DFT results

the Sc-Pd-Ag compound Sc4Pd3Ag (P4/mmm) was studied in r2SCAN, where its L* (CIELAB colour) equals 70, its a* equals 9, its b* equals 24 and its metric chroma C*_ab equals 25.

Within r2SCAN, Hg3AsS4Cl (P63mc) is found to have a calculated minimum direct energy gap of 2.13 eV and a calculated SOC-corrected band gap of 1.76 eV. Experimentally, it has an optical gap of 2.41 eV (taken as an indirect gap, at room temperature, from a Tauc plot of absorption, on a single crystal).